Q: What does PBE give for a (110)-oriented surface of CdAg2Li (Fm-3m) (11.7 Å film)?
A: The theoretical VBM–CBM gap is 0.0 eV.

Q: What does PBE give for a two-dimensional crystal of Ta3SeS5 (remark: doubtful)?
A: The work function is 4.9 eV.

Task: estimate the LDA result for a two-dimensional crystal of 2H-WS2 (P6_3/mmc) (1 layer).
Answer: EA 4.1 eV
In the lab, WS2 (R3m) shows an electron affinity of 3.62 eV (film, 1 layer, inverse photoemission with UPS).

Task: estimate the rSCAN result for Ag substituting for Ir in IrRh2Sn (I4/mmm) (1 in 8).
Answer: electronic DOS in a window of about ±0.4 eV centered on the Fermi energy 0.779 states/eV per atom

Task: estimate the LDA result for a slab model of the (0001) surface of Ag (about 7 Å thick, with Au for the outermost Ag).
Answer: work function 5.1 eV

Task: estimate the PBEsol result for Pt2Ti2GeSi (R3m).
Answer: atomic volume 17 Å3/atom

Q: What does optB88-vdW give for a (11-20)-oriented surface of SnCdPAs (R3m) (8.5 Å film)?
A: The ionization potential (IP) is 5.0 eV.

Q: What does WC give for the (11-20) surface of Al2AsSb (R3m) (6.3 Å film) (remark: doubtful: the gap is so narrow that the bands may be crossed or inverted)?
A: The theoretical direct gap E_g,dir is 0.121 eV.

Q: What does SevenNet-0 (machine-learned potential) give for W5MoC3Si3 (P31m)?
A: The E_form is -0.2 eV per atom.

Task: estimate the PBE+SOC result for a two-dimensional crystal of Ga2AlIn3Se4Te2 (remark: doubtful: it includes the strain energy of another functional's geometry).
Answer: ΔE_mix vs. isostructural 2D In3Ga3Se4Te2 and 2D In3Al3Se4Te2 -2.185 meV per atom

Task: estimate the revPBE result for a (11-20)-oriented surface of Cd2MgPAs (P3m1) (4.2 Å film).
Answer: EA 3.8 eV

Task: estimate the PBE result for a (11-20)-oriented surface of Zn2HgMg2Te5 (R3m) (6.8 Å film).
Answer: EA 3.8 eV

Q: What does PBEsol give for WMoTaZrSi8 (P2)?
A: The electronic DOS in a window of about ±0.4 eV centered on the Fermi energy is 0.350 states/eV per atom and the enthalpy of mixing ΔH_mix from the C222 end members ZrTaW2Si8 and ZrTaMo2Si8 is -0.439 meV per atom.

Task: estimate the PBE result for a (010)-oriented surface of In2Sr4PN (Amm2) (3.9 Å film).
Answer: γ_surf 0.6 J/m²

Task: estimate the PBEsol result for Cr12CdHgGe2 (Fm-3).
Answer: enthalpy of mixing ΔH_mix from the Pm-3 end members Cr6CdGe and Cr6HgGe -0.255 meV per atom

Task: estimate the PBEsol result for F replacing O (site 4 of 6) in MoW3O12 (P4) (8.33% F).
Answer: a 5.356 Å, c 7.731 Å and mean shortest interatomic distance from the doping site 2.009 Å

Task: estimate the PBE result for a (110)-oriented surface of rutile (TiO2) (13.0 Å film) (remark: doubtful: it includes the strain energy of another functional's geometry).
Answer: γ_surf 0.3 J/m²
Experimentally, TiO2 (rutile, P42/mnm) has a mean surface energy of 2.2 J/m² (surface enthalpy).

Q: What does PBEsol+D3(BJ) give for AlBAs2 (P-4m2) (remark: doubtful)?
A: The average electronic part of the relative permittivity is 11.70 and the long-wavelength refractive index n_∞ averaged over polarisation directions is 3.421.

Task: estimate the LDA result for a (11-20)-oriented surface of layered NbLiO2 (7.3 Å film).
Answer: theoretical VBM–CBM gap 0.3 eV

Task: estimate the PBEsol result for the (100) surface of Y3Au2 (P4/mbm) (8.0 Å film).
Answer: γ_surf 1.3 J/m²

Q: What does PBE give for a (11-20)-oriented surface of 2H-Ge (4.1 Å film, hydrogen-capped)?
A: The surface energy referenced to the bulk and molecular H2 is 0.302 J/m².

Q: What does r²SCAN give for a (110)-oriented surface of TiHf4N5 (I4/mmm) (6.7 Å film) (remark: doubtful: it includes the strain energy of another functional's geometry)?
A: The γ_surf is 1.6 J/m².

Q: What does PBE give for Sn3C2Ge (I-4m2)?
A: The electronic DOS in a window of about ±0.4 eV centered on the Fermi energy is 0.324 states/eV per atom.

Task: estimate the PBE result for Pt3Pd (Pm-3m).
Answer: longitudinal wave speed c_L in a polycrystal 4.081 km s⁻¹, aggregate shear-wave velocity V_S 1.786 km s⁻¹ and Debye temperature (elastic) 240.8 K

Q: What does PBE give for a (0001)-oriented surface of A-type Lu2O3 (11.5 Å film)?
A: The γ_surf is 0.7 J/m².

Q: What does PBE+D3(BJ) give for a sheet of Hf2ZrSe4Te2 (C2/m) (2 layers) (remark: doubtful)?
A: The electronic DOS in a window of about ±0.2 eV centered on the Fermi energy is 0.152 states/eV per atom.

Task: estimate the LAK result for Ge replacing Ga in GaScN2 (R-3m) (1 in 7) (remark: doubtful: it includes the strain energy of another functional's geometry).
Answer: substitutional energy 2.4 eV

Q: What does optB88-vdW give for In replacing Ag in AuAg (R-3m) (1 in 16) (remark: doubtful: it includes the strain energy of another functional's geometry)?
A: The substitutional energy is -0.1 eV.

Task: estimate the PBE result for the (010) surface of Ba2LaTaO6 (C2/m) (12.3 Å film).
Answer: γ_surf 1.0 J/m²

Task: estimate the PBE+D3(BJ) result for PbMnCl2I2 (P2/m).
Answer: magnetization M 0.8 Bohr magnetons per atom

Q: What does PBE give for Ta2AsP (Imm2)?
A: The a is 3.379 Å, the lattice constant b is 3.418 Å and the c is 11.59 Å.

Q: What does PET-OMat-S (machine-learned potential) give for a (110)-oriented surface of Al2NiCo (P4/mmm) (11.9 Å film)?
A: The γ_surf is 1.8 J/m².